1. Al2CaSiO6 in C2: r²SCAN shear modulus G 88 GPa, modulus of elasticity 222 GPa
2. Mn2GeP in Pmma: r²SCAN mass per unit volume 5.75 g/cc, formation energy ΔE_cp relative to the most competing phases 87 meV per atom, cohesive energy per atom 3.76 eV/atom, electronic DOS g(E_F) 0.38 per eV per atom
3. Th2S3-type Ti2O3: r²SCAN average volume per atom 9.0 Å³/atom [experiment: Ti2O3 (R-3c): volume 10.53 Å³/atom (diffraction)]
4. MoW2O2Br11 in P1: r²SCAN+rVV10 maximum local magnetic moment 2.06 Bohr magnetons, μ_0M_s 0.00 T, min(E_non-FM) − E_FM -197 meV per magnetic atom
5. LaFeMoO6 in P21/m: r²SCAN average volume per atom 13.0 Å³/atom
6. TlNaSe2 in I4/mcm: HSEsol theoretical electronic band gap 1.58 eV
7. MgY2Ge2 in Immm: r²SCAN (remark: the magnetic order is undecided) maximum local magnetic moment 0.15 Bohr magnetons, μ_0M_s 0.09 T, Fermi-level spin polarization magnitude 19 %, min(E_non-FM) − E_FM 3.8 meV per magnetic atom
8. fluorite CdF2 in Fm-3m: HSE06 heat of formation -2.32 eV/atom [experiment: formation enthalpy -164.9 kcal/mol (298 K)]
9. TlV2O5 in Pmmn: HSE06 theoretical min. direct gap 1.60 eV
10. Mn3CaTe4 in Fdd2: r²SCAN+rVV10 mass per unit volume 5.65 g/cc, formation energy ΔE_cp relative to the most competing phases 64 meV per atom, cohesive energy per atom 3.66 eV/atom
11. Ni5Th in P6/mmm: r²SCAN mass per unit volume 10.60 g/cc, formation energy ΔE_cp relative to the most competing phases -55 meV per atom, cohesive energy per atom 5.23 eV/atom, electronic DOS g(E_F) 0.78 per eV per atom
12. Bi2Pb3Si3O12 in P2_1: r²SCAN optical dielectric constant calculated with r2SCAN 4.28
13. HeLiBr in P6_3mc: r²SCAN+rVV10 mass per unit volume 2.75 g/cc, formation energy ΔE_cp relative to the most competing phases 83 meV per atom, cohesive energy per atom 2.11 eV/atom
14. Ge2AsTe in R-3m: r²SCAN+rVV10 average volume per atom 25.4 Å³/atom
15. Co9Ni7H4 in R3m, u: 6.9, double counting: fixed, kelvin: 600: PBEsol+DMFT at 600 K with U = 6.9 eV and a fixed double counting percentage of magnetic-ion-derived states at the poorer edge of the DMFT gap E_g, reported as 0 if E_g is zero or set by a wide band 0.0 %
16. Au3LaSb2 in P4/nmm: r²SCAN net spin moment 0.00 Bohr magnetons per atom
17. MgPuO2(OH)4·2H2O in C2/m: r²SCAN+rVV10 (remark: the magnetic order is undecided) net spin moment 0.11 Bohr magnetons per atom
18. MgFeAs in Pnma: r²SCAN mass per unit volume 5.33 g/cc, cohesive energy per atom 3.43 eV/atom, electronic DOS g(E_F) 0.387 per eV per atom
19. K2PtCl5 in P4/mmm: HSEsol theoretical min. direct gap 0.89 eV, theoretical band gap in the presence of spin-orbit coupling 0.69 eV, mass per unit volume 3.26 g/cc, formation energy ΔE_cp relative to the most competing phases 46 meV per atom
20. ReTlK2O6 in Fm-3m: r²SCAN average volume per atom 13.8 Å³/atom
21. Al2CuPN4 in Pmn2_1: r²SCAN mass per unit volume 4.23 g/cc, formation energy ΔE_cp relative to the most competing phases -43 meV per atom, cohesive energy per atom 5.20 eV/atom
22. cubic Sr2Si in Fm-3m: r²SCAN average volume per atom 37.0 Å³/atom [experiment: Sr2Si (Pnma): volume 33.35 Å³/atom (diffraction)]
23. PbO2 in P4_2/nmc: optB86b-vdW net spin moment 0.00 Bohr magnetons per atom
24. thiospinel Ir2CuS4: r²SCAN net spin moment 0.00 Bohr magnetons per atom